Calculated properties

Measurements on MoGe2 (I4/mmm) find a = 3.31 Å (MoSi2 type, high-temperature phase). When beta-molybdenum digermanide [I4/mmm] is calculated with DFT-PBEsol, the lattice parameter along the a axis is 3.297 Å and the lattice constant c is 8.186 Å.
We ran DFT-r2SCAN on Ge_{In} (5-fold site) in tetragonal CsIn₃ [I4̄m2] (11.1% Ge substitution) and found that its lattice parameter along the a axis is 7.125 Å, its lattice constant c is 16.69 Å, its mean distance between the dopant and its 5 nearest neighbours is 2.869 Å and its per-atom volume change ΔV/V_0 is -1.390 %.
We ran DFT-HSE06 on P_{O} (site 10 of 10) in orthorhombic BaTa₆O₁₆ [Amm2] (6.25% P substitution) and found that its lattice parameter along the a axis is 3.858 Å, its b lattice parameter is 10.18 Å, its lattice constant c is 16.06 Å, its mean distance between the dopant and its 3 nearest neighbours is 2.560 Å and its per-atom volume change ΔV/V_0 is 4.873 %.
We ran DFT-r2SCAN on Mo_{Ti} in Ti₂GaN MAX phase (1/16 substitution) and found that its lattice parameter along the a axis is 2.992 Å, its lattice constant c is 13.29 Å, its mean distance between the dopant and its 3 nearest neighbours is 2.160 Å and its per-atom volume change ΔV/V_0 is -0.185 %.
We ran rVV10 on VPtSSe3 [Cm] and found that its lattice parameter along the a axis is 23.74 Å, its b lattice parameter is 3.617 Å, its lattice constant c is 6.008 Å, its mass per unit volume is 6.770 g/cm3, its nearest-neighbor distance averaged over all atoms is 2.446 Å and its interaxial angle β in the conventional cell is 101.6 degrees.
When TiIrCoAl [F-43m] is calculated with DFT-r2SCAN, the lattice parameter along the a axis is 5.991 Å.
When As_{N} in tetragonal SrNiSiN [P4/nmm] (1/8 substitution) is calculated with DFT-r2SCAN, the lattice parameter along the a axis is 3.885 Å, the lattice constant c is 8.646 Å, the ⟨d_NN⟩ at the dopant site is 2.244 Å and the per-atom volume change ΔV/V_0 is 5.338 %.
When Tl substituting for Ga in InGa4Bi [F-43m] (6.25% Tl) is calculated with DFT-PBEsol, the lattice parameter along the a axis is 8.124 Å, the mean distance between the dopant and its 6 nearest neighbours is 3.093 Å and the per-atom volume change ΔV/V_0 is 3.728 %.
When Sn_{In} (site 1 of 3) in tetragonal In₅Ga₂N₇ [I4̄m2] (20% Sn substitution) is calculated with DFT-r2SCAN, the lattice parameter along the a axis is 3.442 Å, the lattice constant c is 34.18 Å, the mean distance between the dopant and its 4 nearest neighbours is 2.129 Å and the per-atom volume change ΔV/V_0 is 1.143 %.
When Ag_{Mg} in tetragonal Li₂MgCdBi₂ [P4̄m2] (1/4 substitution) is calculated with DFT-r2SCAN, the lattice parameter along the a axis is 4.809 Å, the lattice constant c is 6.803 Å, the mean distance between the dopant and its 4 nearest neighbours is 2.921 Å and the per-atom volume change ΔV/V_0 is -0.651 %.
We ran DFT-r2SCAN on Fe substituting for Ir (4-fold site) in Sr2MgIr3Sb4 [C222] (1 in 9) and found that its lattice parameter along the a axis is 6.517 Å, its b lattice parameter is 6.513 Å, its lattice constant c is 11.02 Å, its mean distance between the dopant and its 4 nearest neighbours is 2.843 Å and its per-atom volume change ΔV/V_0 is 1.105 %.
When Cs2TeOF4 (Cmcm) is measured, a = 6.695, b = 14.64, c = 7.171 Å (diffraction, on the paper's own axes). We ran DFT-r2SCAN on orthorhombic Cs₂TeOF₄ [Cmcm] and found that its lattice parameter along the a axis is 6.700 Å, its b lattice parameter is 14.48 Å and its lattice constant c is 7.232 Å.
When Ge_{Al} in orthorhombic CrFe₂AlB₄ [Pmmm] (1/4 substitution) is calculated with DFT-r2SCAN, the lattice parameter along the a axis is 2.906 Å, the b lattice parameter is 2.914 Å, the lattice constant c is 8.029 Å, the mean distance between the dopant and its 2 nearest neighbours is 2.257 Å and the per-atom volume change ΔV/V_0 is -0.001 %.
As measured, Ti2Ga3 (P4/m) has a = 6.284, c = 4.01 Å (diffraction). When tetragonal Ti₂Ga₃ [P4/m] is calculated with DFT-r2SCAN, the lattice parameter along the a axis is 6.239 Å, the lattice constant c is 3.978 Å, the mass per unit volume is 6.539 g/cm3, the nearest-neighbor distance averaged over all atoms is 2.634 Å and the smallest interatomic separation is 2.621 Å.
When Re_{Mo} (site 1 of 2) in hexagonal Mo₂Ir₃Co₃ [P6̄m2] (1/6 substitution) is calculated with DFT-r2SCAN, the lattice parameter along the a axis is 5.364 Å, the lattice constant c is 4.245 Å, the mean distance between the dopant and its 12 nearest neighbours is 2.651 Å and the per-atom volume change ΔV/V_0 is -0.214 %.
When Al_{Mg} (next to 2 S and 2 Te) in monoclinic Mg₂Zn₂S₃Te [Cm] (12.5% Al substitution) is calculated with DFT-r2SCAN, the lattice parameter along the a axis is 13.29 Å, the b lattice parameter is 4.081 Å, the lattice constant c is 7.000 Å, the mean distance between the dopant and its 4 nearest neighbours is 2.437 Å and the per-atom volume change ΔV/V_0 is 0.192 %.
Measurements on GaS (R-3m) find a = 3.605, c = 23.45 Å (3-layer polytype, powder X-ray diffraction). When rhombohedral GaS (gallium(II) sulfide) [R3̄m] is calculated with r2SCAN+rVV10, the lattice parameter along the a axis is 3.588 Å and the lattice constant c is 23.25 Å.
We ran DFT-r2SCAN on tetragonal LiGaI₄ (lithium tetraiodogallate) [I4̄] and found that its lattice parameter along the a axis is 6.579 Å and its lattice constant c is 11.43 Å.
Measurements on DyRuAsO (P4/nmm) find a = 4.022 Å. When tetragonal DyRuAsO [P4/nmm] is calculated with DFT-PBEsol, the lattice parameter along the a axis is 3.991 Å, the lattice constant c is 8.004 Å, the mass per unit volume is 9.237 g/cm3, the nearest-neighbor distance averaged over all atoms is 2.328 Å and the smallest interatomic separation is 2.248 Å.
We ran DFT-HSE06 on monoclinic Cd₄HgSeTe₄ [Cm] and found that its lattice parameter along the a axis is 23.81 Å, its b lattice parameter is 4.586 Å, its lattice constant c is 6.468 Å, its mass per unit volume is 6.057 g/cm3, its nearest-neighbor distance averaged over all atoms is 2.769 Å and its interaxial angle β in the conventional cell is 105.7 degrees.
When Pb_{As} (site 2 of 3) in tetragonal Sr₂PtCu₃As₄ [P4̄m2] (25% Pb substitution) is calculated with DFT-r2SCAN, the lattice parameter along the a axis is 4.403 Å, the lattice constant c is 10.41 Å, the mean distance between the dopant and its 4 nearest neighbours is 2.669 Å and the per-atom volume change ΔV/V_0 is 6.614 %.
We ran DFT-r2SCAN on Zr_{Hf} in trigonal Ba₃ScHf₂O₉ [P3̄m1] (1/4 substitution) and found that its lattice parameter along the a axis is 5.918 Å, its lattice constant c is 7.255 Å, its mean distance between the dopant and its 6 nearest neighbours is 2.096 Å and its per-atom volume change ΔV/V_0 is 0.345 %.
We ran DFT-r2SCAN on In_{Si} (site 8 of 8) in monoclinic Hf₃W₂Ti₃Si₈ [Pm] (1/16 substitution) and found that its lattice parameter along the a axis is 6.547 Å, its b lattice parameter is 3.771 Å, its lattice constant c is 10.13 Å, its mean distance between the dopant and its 9 nearest neighbours is 2.760 Å and its per-atom volume change ΔV/V_0 is 2.003 %.
We ran DFT-HSE06 on tetragonal MgCd₄S₅ [I4̄m2] and found that its lattice parameter along the a axis is 4.135 Å, its lattice constant c is 29.13 Å, its mass per unit volume is 4.230 g/cm3, its nearest-neighbor distance averaged over all atoms is 2.521 Å and its smallest interatomic separation is 2.462 Å.